Calculated properties

[r2SCAN+SOC] Heusler AlCo2Nb in Fm-3m: electronic DOS in a window of about ±0.4 eV centered on the Fermi energy = 0.250 states/eV per atom, maximum spin magnetic moment on a single atom = 1.178 Bohr magnetons, largest single-atom μ_orb (magnitude) = 0.031 Bohr magnetons; vs experiment: ordered moment 0.67 μB (for Co)
[MS1] tetragonal Pd5Fe4 in I4/mmm (remark: doubtful: it includes the strain energy of another functional's geometry): enthalpy of formation = -0.11 eV per atom
[MS-B86bl] rhombohedral TiTl2LiCl6 in R-3 (remark: doubtful: the run may have ended in a false, metastable or unconverged electronic or spin state): electronic DOS in a window of about ±0.4 eV centered on the Fermi energy = 0.403 states/eV per atom
[HSE06] clausthalite (PbSe), beryllium atom occupying a lead lattice site (Be_Pb), 1 of 16 replaced: theoretical largest E_g near the Fermi energy = 0.763 eV, theoretical ε(lowest unoccupied) − ε(highest occupied) = 0.763 eV; vs experiment: undoped PbSe (halite, Fm-3m): band gap 0.27 eV
[HSEsol] orthorhombic Nb5Ta7 in Cmmm, zirconium atom occupying a niobium lattice site (Zr_Nb) (site 3 of 3), 1 of 10 replaced: electronic DOS in a window of about ±0.4 eV centered on the Fermi energy = 1.151 states/eV per atom
[r2SCAN+SOC] orthorhombic Ga2Zr5Sb in Fmmm, neutral antisite zirconium on the gallium sublattice (Zr_Ga), 32-atom supercell, referenced to the pure elements (remark: doubtful: it includes the strain energy of another functional's geometry): formation energy E_f = 2.13 eV
[vdW-DF2] tetragonal Rh4HfLa2Ge3 in P-4m2, neutral rhodium vacancy (V_Rh) (site 2 of 3), 30-atom supercell, referenced to the pure elements (remark: doubtful: it includes the strain energy of another functional's geometry): formation energy E_f = 1.17 eV
[SevenNet-l3i5 (machine-learned potential)] RuIr5Ga4 in P4/mmm, (110) surface, 8.0 Å film: surface energy σ = 1.66 J/m²